| Compound | Symmetry | Case | Method | Calculated E<sub>g</sub> [eV] | observed |
|---|---|---|---|---|---|
| Pd<sub>2</sub>BaSb<sub>2</sub> | I4/mmm | - | DFT (LDA) | 0.00 | - |
| CuAu-ordered Ga2PAs | P-4m2 | +1% biaxial strain in the (001) plane | GW (G0W0 from PBE) | 1.50 | unstrained Ga2PAs (alloy, F-43m): band gap 2.0 eV (300 K) |
| Fe5Co6In | Immm | +0.8% biaxial strain in the (001) plane | DFT-HSE06 | 0.00 | - |
| Ni<sub>12</sub>Zr<sub>2</sub>Si<sub>7</sub> | P-3 | -3.6% (11-20) biaxial strain, out-of-plane dimension fixed | HSEsol | 0.00 | - |